Simulation summary

Q: What does HSE06@PBE give for Ga2TeSe (P-3m1) (+2% biaxial strain in the (0001) plane, other dimensions held)?
A: The calculated bandgap energy is 0.72 eV.
Experiment gives GaTe0.5Se0.5 (alloy, monoclinic, C2/m) a band gap of 1.8 eV (nanostructure, photoluminescence).

Q: What does PET-OMAD-S (machine-learned potential) give for CdLi3 (Fm-3m, no. 225)?
A: The Hill shear modulus is 8.70 GPa, the VRH Young's modulus is 23.31 GPa, the elastic stiffness coefficient c11 is 27.39 GPa, the elastic stiffness coefficient c12 is 22.75 GPa, the elastic stiffness coefficient c44 is 19.24 GPa and the Hill-averaged Poisson ratio is 0.340.

Task: estimate the rev-vdW-DF2 result for orthorhombic tin selenide (Pnma, no. 62) ((100) plane strained biaxially by +2.4%).
Answer: calculated bandgap energy 0.70 eV
As measured, unstrained SnSe (orthorhombic (GeS-type, Pnma)) has a band gap of 0.99 eV (single crystal, 20 K, x-polarised optical absorption).

Q: What does GW (G0W0@PBE) give for GaB3N2As2 (Pmm2, no. 25)?
A: The calculated bandgap energy is 0.84 eV.